Simulation summary

formula, space group, system, theory, volume [Å^3/atom], lab value
PbSi3C4, Cm, -, PBEsol, 12, -
BaSi2, I4/mmm, -, PBE, 24, BaSi2 (P-3m1): volume = 25.20 Å³/atom (diffraction)
CoIrRuTa, No. 47, (100)-plane biaxial strain: -1%, PET-OMat-S (machine-learned potential), 14, -
GaAlIn2As3Sb, No. 38, Amm2 atomic arrangement with 100% mixed pairs, PET-MAD-S 1.6 (machine-learned potential), 27, -
CoZnCr4O8, F-43m, -, PBEsol, 10, -
AlGaY2N4, No. 74, Imma atomic arrangement with 62% mixed pairs, LDA, 12, -
Ta4CN, No. 147, -, PBEsol, 13, -
GeSi2, No. 164, (0001)-plane biaxial strain: +3.6%, PW91, 23, -
B20 cobalt monogermanide, -, -, PBE, 12, -
indium(II) sulfide (InS), No. 225, -, r2SCAN, 22, InS (Pnnm): volume = 23.29 Å³/atom (diffraction)
27R-carborundum, -, (0001)-plane biaxial strain: +3%, r2SCAN, 11, "unstrained SiC (27-layer polytype, R3m): volume = 10.34 Å³/atom (diffraction)"
LuCdKH6, No. 156, -, PBEsol, 11, -
ReMo4, No. 12, -, PBEsol, 15, -
MoW2O9, No. 123, external pressure of 7.5 GPa, PET-OMAD-S (machine-learned potential), 13, -
Sn2GeSiO8, No. 44, (001)-plane biaxial strain: -3.6%, SevenNet-l3i5+D3(BJ) (machine-learned potential), 10, -
Li2PdO2, Immm, -, PBEsol, 10, volume = 10.41 Å³/atom (diffraction)